{"compound": "AlTiTaO6 (aluminum titanium tantalum oxide)", "space_group": "No. 102", "method": "HSE06 hybrid DFT", "calculated band gap [eV]": 3.67}
{"compound": "2H-tungsten(IV) sulfide", "method": "r2SCAN+rVV10", "step in the vacuum level across a free layer [eV]": 0.00}
{"compound": "Mn3InAl5 intermetallic", "space_group": "No. 129", "method": "r2SCAN meta-GGA", "volume [Å³/atom]": 15.6}
{"compound": "CuSiO3", "space_group": "Pnma", "method": "r2SCAN+U", "largest atomic moment [μB]": 0.72, "magnetisation [T]": 0.00, "lead of parallel spins over the best other order [meV per magnetic atom]": -16}
{"compound": "AgCuMn2Cr2O8", "space_group": "No. 44", "method": "r2SCAN+U", "density [g/cm³]": 5.62, "energy above competing phases [meV/atom]": 53}
{"compound": "Ga2SiTe5", "space_group": "P21", "method": "r2SCAN+rVV10", "net moment [μB/atom]": 0.00}
{"compound": "SrYSnSb3 (strontium yttrium tin antimonide)", "space_group": "No. 164", "method": "r2SCAN meta-GGA", "volume [Å³/atom]": 32.4}
{"compound": "La2MgNiO5 (lanthanum magnesium nickel oxide)", "space_group": "No. 11", "method": "r2SCAN+U", "volume [Å³/atom]": 13.5}
{"compound": "La3O4 (lanthanum oxide)", "space_group": "No. 12", "method": "r2SCAN meta-GGA", "net moment [μB/atom]": 0.00}
{"compound": "iron diselenide", "space_group": "No. 164", "method": "r2SCAN+rVV10", "volume [Å³/atom]": 19.5, "measured": "FeSe2 (Pnnm): volume = 16.58 Å³/atom (diffraction)"}
{"compound": "KTlBiF6 (potassium thallium bismuth fluoride)", "space_group": "No. 65", "method": "GW (G0W0@HSE06)", "calculated band gap [eV]": 5.23}
{"compound": "Sr2HI2", "space_group": "No. 115", "system": "(001) surface", "method": "r2SCAN+rVV10", "surface energy [J/m2]": 0.16}
{"compound": "CrTeBr", "space_group": "No. 109", "method": "r2SCAN+rVV10", "density [g/cm³]": 5.44, "energy above competing phases [meV/atom]": 7, "cohesive energy [eV/atom]": 3.31}
{"compound": "BeCrO3 (beryllium chromium oxide)", "space_group": "No. 31", "method": "r2SCAN meta-GGA", "density [g/cm³]": 4.29, "energy above competing phases [meV/atom]": 35, "cohesive energy [eV/atom]": 5.63, "states at Fermi level [per eV per atom]": 0.09}
{"compound": "Ti2NbAl intermetallic", "space_group": "No. 6", "method": "r2SCAN meta-GGA", "bulk modulus [GPa]": 131}
{"compound": "Bi2WO7 (bismuth tungsten oxide)", "space_group": "No. 2", "method": "r2SCAN+rVV10", "volume [Å³/atom]": 14.0}
{"compound": "LaAlZrO5 (lanthanum aluminum zirconium oxide)", "space_group": "No. 55", "method": "r2SCAN meta-GGA", "energy of formation [eV/atom]": -3.53}
{"compound": "lanthanum oxyselenide", "space_group": "No. 139", "system": "(001) surface", "method": "r2SCAN+rVV10", "remark": "may be polar", "surface energy [J/m2]": 2.11}
{"compound": "Rh2OS2", "space_group": "No. 11", "method": "r2SCAN+rVV10", "volume [Å³/atom]": 15.1}
{"compound": "Mg2RuO4 (magnesium ruthenium oxide)", "space_group": "No. 74", "method": "r2SCAN meta-GGA", "net moment [μB/atom]": 0.00}
{"compound": "BePtSe3 (beryllium platinum selenide)", "space_group": "No. 160", "method": "r2SCAN+rVV10", "energy of formation [eV/atom]": -0.60}
{"compound": "Ti2VMn2C2", "space_group": "I4/mmm", "system": "double counting: fixed, bands: r2scan, kelvin: 600", "method": "r2SCAN+DMFT at 600 K with a fixed double counting, paramagnetic", "paramagnet's gap by DMFT [eV]": 0.0, "paramagnet's largest lasting local moment along one axis by DMFT [μB]": 0.82, "largest instantaneous local moment along one axis by DMFT [μB]": 2.11}
{"compound": "LuTaRu4Sn2 intermetallic", "space_group": "No. 123", "system": "pair: Lu Ta", "method": "a learned potential, in random cells that it relaxed and DFT didn't", "ordering energy by a learned potential, in cells that it relaxed and DFT didn't [meV per atom]": 7}
{"compound": "ordered GaAs0.8P0.2", "space_group": "No. 194", "method": "r2SCAN+rVV10", "net moment [μB/atom]": 0.00}
{"compound": "Hf2TiN4", "space_group": "R-3m", "method": "r2SCAN meta-GGA", "net moment [μB/atom]": 0.00}
{"compound": "Ca2CuTeO6", "space_group": "No. 14", "method": "r2SCAN meta-GGA", "net moment [μB/atom]": 0.00}
{"compound": "CaMnBeP2", "space_group": "P3m1", "method": "r2SCAN meta-GGA", "bulk modulus [GPa]": 71}
{"compound": "La2Fe3O7 (lanthanum iron oxide)", "space_group": "No. 4", "system": "(10-2) surface", "method": "r2SCAN meta-GGA", "ionization energy [eV]": 4.47}
{"compound": "AlSn3Sb3 (aluminum tin antimonide)", "space_group": "No. 62", "method": "r2SCAN+rVV10", "volume [Å³/atom]": 28.5}
{"compound": "Zn2WO5", "space_group": "P21/c", "method": "r2SCAN meta-GGA", "volume [Å³/atom]": 11.9}
{"compound": "Zr2Zn intermetallic", "space_group": "No. 139", "method": "r2SCAN meta-GGA", "volume [Å³/atom]": 20.4}
{"compound": "Ta2NiO4Se2", "space_group": "No. 15", "method": "r2SCAN meta-GGA", "energy of formation [eV/atom]": -2.09}